{"formula": "TiPbO₃", "sg": "No. 167", "xc": "r²SCAN", "ratio of bulk to shear moduli (K/G)": 2.17, "longitudinal sound velocity vL [km s⁻¹]": 6.12, "sound velocity vT (shear mode) [km s⁻¹]": 3.27, "average elastic wave velocity vm [km s⁻¹]": 3.65, "ΘD [K]": 472, "lower limit of lattice thermal conductivity [W/mK]": 1.3, "experimental value": "TiPbO3 (P4mm): Debye temperature = 337 K (polycrystal, calorimetric, specific heat)"}
{"formula": "SnCaNaK", "sg": "No. 216", "xc": "HSE", "calculated smallest direct band-gap energy Eg,dir [eV]": 1.48, "calculated band gap in the presence of spin-orbit coupling [eV]": 0.99, "calculated SOC-corrected minimum direct gap [eV]": 1.38}